How well do first-principles methods describe V2CAs MAX phase?

Lattice constant c. Calculations give 11.29 Å with DFT-PBEsol, 11.4 Å with DFT-PBE, 11.26 Å with SCAN, 11.19 Å with r²SCAN+D3, 11.54 Å with vdW-DF2, 11.14 Å with PBE0, 11.25 Å with MS2, 11.17 Å with r²SCANh, 11.01 Å with HSE06+D3, 11.22 Å with OFR2, 11.25 Å with DFT-r2SCAN, 11.35 Å with LAK, 11.15 Å with DFT-HSE06 and 11.3 Å with revTPSS. Measurements give 11.3 Å (MAX phase) and 11.39 Å (293 K, powder XRD).

Resistivity at 300 K. Calculations give 27.64 μΩ cm with DFT-PBEsol and 29.25 μΩ cm with DFT-r2SCAN. In the lab it is 130 μΩ cm (300 K) and 64 μΩ cm (211 MAX phase, 300 K).

Density. Calculations give 6.66 g/cm³ with DFT-r2SCAN and 6.58 g/cm³ with DFT-PBE. Measurements give 6.63 g/cm³ (theoretical density from lattice parameters).

Lattice constant a. Calculations give 3.082 Å with r²SCAN0, 3.17 Å with BLYP, 3.081 Å with PBE0, 3.111 Å with DFT-r2SCAN, 3.101 Å with r²SCAN+D4, 3.083 Å with DFT-HSE06, 3.118 Å with optB88-vdW, 3.07 Å with DFT-PBEsol, 3.137 Å with rVV10, 3.062 Å with AM05, 3.049 Å with DFT (LDA), 3.067 Å with PBE+D3, 3.107 Å with DFT-PBE and 3.043 Å with revPBE+D3. Measurements give 3.111 Å (293 K, powder XRD) and 3.11 Å (MAX phase).

Band gap. Calculations give 0.00 eV with DFT-r2SCAN, 0.00 eV with DFT-PBEsol, 0.00 eV with DFT-HSE06, 0.00 eV with MS2, 0.00 eV with WC, 0.00 eV with r²SCAN+rVV10, 0.00 eV with PBEsol+DMFT and 0.00 eV with DFT-PBE. In the lab it is 0 eV (MAX phase, a metal, no gap).

Debye temperature. Calculations give 591 K with revPBE, 638 K with DFT-r2SCAN, 627 K with revTPSS, 694 K with HSEsol, 687 K with PBE0, 644 K with r²SCAN+rVV10, 677 K with DFT-HSE06, 625 K with vdW-DF-cx, 629 K with DFT-PBEsol, 639 K with MS2, 601 K with DFT-PBE, 650 K with r²SCAN+D3, 643 K with DFT (LDA) and 554 K with vdW-DF2. Measurements give 444 K (211 MAX phase, calorimetric).